First-principles data

Formula & Symmetry & System & experimental value & Method & Volume [Å³ per atom] \\
\hline
TiSi & Cmmm & pressurized to 5 GPa & - & PBE & 14.1 \\
rutile-type RuO$_{2}$ & - & - & volume = 10.46 Å³/atom (diffraction) & PBE & 10.6 \\
CoPtNi$_{2}$Si$_{4}$ & Pm & (001) plane strained biaxially by +2.4% & - & r2SCAN & 13.0 \\
MnI$_{2}$ & C2/m & [010] axis strained uniaxially by +2.4% & - & LDA & 31.2 \\